* In3Se3S [No. 166]: HSE06 calculated VBM–CBM gap 0.00 eV
* Y2SSe2 [No. 12]: HSE06 calculated VBM–CBM gap 2.23 eV
* In2B2Al3As7 [No. 160], -3% biaxial strain parallel to (0001): Hartree-Fock calculated VBM–CBM gap 5.81 eV
* Hf2S3Se, sheet: HSE06 calculated VBM–CBM gap 1.72 eV
* Ce3Ni2B2N3 [I4/mmm], -1% biaxial strain in the (001) plane: SOGGA11 calculated VBM–CBM gap 0.00 eV
* Al3CuP2Te2 [No. 115]: HSE06 calculated VBM–CBM gap 1.35 eV
* C8H6IN [No. 2]: HSE06+D3 calculated VBM–CBM gap 4.06 eV
* Ti2RuCoSb2 [R3m], on the lattice of Ti2FeCoSb2: HSE06 calculated VBM–CBM gap 0.00 eV
* Pt2CuAl [P2/m], -1% uniaxial strain along [001]: r2SCAN calculated VBM–CBM gap 0.00 eV
* MgCd3S2Se2 [No. 65], uniaxial strain ε = +0.5% along [010]: SOGGA11 calculated VBM–CBM gap 0.28 eV
* TiZr2S4Se2 [No. 156], under uniaxial strain of +3% in the [11-20] direction, other dimensions fixed: HSE06+D3 calculated VBM–CBM gap 0.73 eV
* Au2AgCsSe2 [No. 12]: DD-RSH-CAM calculated VBM–CBM gap 3.32 eV
* WC-type niobium(III) nitride [No. 187]: LDA calculated VBM–CBM gap 0.00 eV; vs experiment: NbN (δ, cubic, Fm-3m): band gap 0 eV (a metal, no gap)
* ZrNbSTe3 [No. 156]: optB88-vdW calculated VBM–CBM gap 0.00 eV
* TiAuAl [P63/mmc], +1.5% biaxial strain in the (10-10) plane: HSE06 calculated VBM–CBM gap 0.00 eV
* tungsten(VI) chloride (WCl6) [No. 162], in the TcCl6 lattice: HSE06 calculated VBM–CBM gap 2.27 eV
* Al2Au5Y [No. 139]: PBEsol calculated VBM–CBM gap 0.00 eV
* B7N4P3 [No. 119], uniaxial strain ε = +3% along [100]: HSE06 calculated VBM–CBM gap 1.39 eV
* Al15La3Ge5O37 [No. 9]: PBEsol (remark: doubtful: the cell isn't fully relaxed) calculated VBM–CBM gap 2.08 eV
* Pb3Ge2Sn [No. 119], -1.5% biaxial strain parallel to (001): HSE06 calculated VBM–CBM gap 0.00 eV
* CoAu5 [P4/mmm], -0.75% biaxial strain in the (001) plane: PBEsol calculated VBM–CBM gap 0.00 eV
* AgInSe2 [Imma]: MS1 calculated VBM–CBM gap 0.00 eV; vs experiment: AgInSe2 (I-42d): band gap 1.19 eV (optical transmission edge)
* C18H12N2O2 [C2]: OFR2 calculated VBM–CBM gap 2.83 eV
* kesterite-type copper zinc tin sulphide: r2SCANh calculated VBM–CBM gap 1.25 eV